According to DFT (LDA), HfTiO4 [I-4m2] (at 10 GPa) has a lattice constant a of 3.819 Å, a unit-cell parameter c of 9.651 Å, a ρ_calc of 6.850 g/cm3, a nearest-neighbor distance averaged over all atoms of 1.935 Å, a smallest first-neighbour distance of oxygen of 1.923 Å and a longest O–neighbour distance in the first coordination sphere of 2.099 Å. When HfTiO4 (Pbcn) at ambient pressure is measured, the density is 7.21 g/cm³.

At the DFT (r2SCAN) level, Na9 Sn4 [Cmcm, No. 63] ((001) plane strained biaxially by +3%) shows a lattice constant a of 5.550 Å, a cell parameter along the b axis of 9.623 Å, a unit-cell parameter c of 28.81 Å, a ρ_calc of 2.943 g/cm3, a nearest-neighbor distance averaged over all atoms of 3.133 Å and a smallest first-neighbour distance of sodium of 3.126 Å. Measurements on Na9 Sn4 (Cmcm) find a = 5.42, b = 9.39, c = 29.62 Å (diffraction, on the paper's own axes).